Calculated properties

crystal & space group & case & functional & mean atomic volume [Å³/atom] & expt. \\
\hline
Cd$_{5}$Hg$_{2}$Te$_{7}$ & R3m, no. 160 & - & r²SCAN & 35 & - \\
Al$_{2}$Se$_{3}$S$_{2}$ & Cm, no. 8 & - & HSE & 24 & - \\
BeCaO2 & I-42d & - & GGA-PBEsol & 10 & - \\
Al6N2P3As & P3m1 & +2% biaxial strain in the (0001) plane & PET-OMat-S (machine-learned potential) & 18 & - \\
SnAu$_{2}$F$_{8}$ & P$\bar{1}$, no. 2 & - & rev-vdW-DF2 & 15 & - \\
pyrite-type PbO2 & Pa-3 & - & GGA-PBEsol & 13 & PbO2 (P42/mnm): volume = 13.87 Å³/atom (diffraction) \\
GdKSe2 & R-3m & - & MACE-MPA-0 (machine-learned potential) & 30 & - \\
La$_{2}$FeO$_{4}$ & I4/mmm, no. 139 & - & GGA-PBEsol & 13 & - \\
CsRbO2 & Aem2 & C2 order with 50% unlike pairs & DFT-LDA & 22 & - \\
Au$_{2}$CuSn & Fm$\bar{3}$m, no. 225 & under an applied pressure of 4 GPa & GGA-PBEsol & 17 & - \\
YLuSi$_{2}$ & Amm2, no. 38 & - & HSE & 21 & - \\
HfTiPd$_{2}$Ni$_{2}$Al$_{2}$ & Pmn2$_{1}$, no. 31 & - & GGA-PBEsol & 14 & - \\